First-principles data

GeSi2 [#8] (+2% [100] uniaxial strain) was studied in HSE06@PBE (remark: doubtful: the step to a band edge, which was taken from another method's bands, may not hold here), where its computed min. direct gap equals 0.941 eV.
γ-indium(II) selenide (+0.8% [11-20] uniaxial strain) was studied in HSE06+D3(BJ)-ATM, where its computed min. direct gap equals 0.950 eV. Measurements on unstrained InSe (rhombohedral, R3m) find a smallest direct gap of 1.35 eV.
Within HSE06, SnSi2O6 [C2] is found to have a computed min. direct gap of 5.455 eV.
Within HSE06@PBE, InK3Cl6 [#225] (under an applied pressure of 4.5 GPa) is found to have a computed min. direct gap of 5.736 eV.
Zn2MgO3 [#36] (56% unlike-species pairs, Cmc21 ordering) was studied in PBE, where its computed min. direct gap equals 1.553 eV. As measured, Zn2MgO3 (alloy, P63mc) has a band gap of 3.99 eV (film, optical transmission).
NaAuRe2O8 [I-4] was studied in PBEsol, where its computed min. direct gap equals 1.240 eV.
Within LAK, MoSSe [#8] is found to have a computed min. direct gap of 1.325 eV.
Within PBE0@PBE, HfBa4O6 [#167] is found to have a computed min. direct gap of 5.372 eV.